HSE06 gives Li2TeBr6 (P-31m) a theoretical E_gap of 2.89 eV. Experimentally, SrCuSF (P4/nmm) has a band gap of 3.1 eV. r2SCAN gives SrCuSF (P4/nmm) a theoretical E_gap of 2.04 eV. HSE06 gives Mn2(BF4)F3 (C2) a magnetic moment of 0.00 μB per atom. r2SCAN+rVV10 predicts that Be2NF (Pmmn) has a theoretical E_gap of 5.47 eV. Experiment gives TiS2 (P-3m1) a density of 3.22 g/cm³ (approximate) and a cohesive energy of 4.94 eV per atom (heats of formation). PBE predicts that TiS2 (Pnma) has a ρ of 3.45 g cm⁻³, a signed distance to the hull of all other phases (positive above) of 119 meV per atom and a cohesion energy of 4.98 eV/atom. HSE06 gives KYW2O8 (P4/nnc) a ΔH_f of -2.55 eV/atom. r2SCAN predicts that CsHg2AlF6 (Imma) has a magnetic moment of 0.00 μB per atom. r2SCAN gives Na2LiAl2P3 (C2221) a theoretical E_gap of 1.13 eV. optB86b-vdW gives Pb2SnIF5 (P4mm) a magnetic moment of 0.00 μB per atom. r2SCAN predicts that V4Co2Ni3Si3 (C2) has a ΔH_f of -0.46 eV/atom. r2SCAN predicts that BaPd3Pb2 (P6mm) has a ρ of 10.06 g cm⁻³, a cohesion energy of 3.82 eV/atom and a DOS at the Fermi level of 0.34 per eV per atom. r2SCAN gives BaSnS2 (P21/c) a magnetic moment of 0.00 μB per atom. r2SCAN+rVV10 gives Cs2SrCaBi2 (Pmc21) a V/N of 43.0 Å³/atom. r2SCAN+rVV10 gives Li2HfI6 (P312) a theoretical E_gap of 2.22 eV. r2SCAN+rVV10 predicts that Hg2PtSe2 (Pbam) has a ΔH_f of -0.15 eV/atom. PBE gives LiH3F4 (R32) a ΔH_f of -1.93 eV/atom.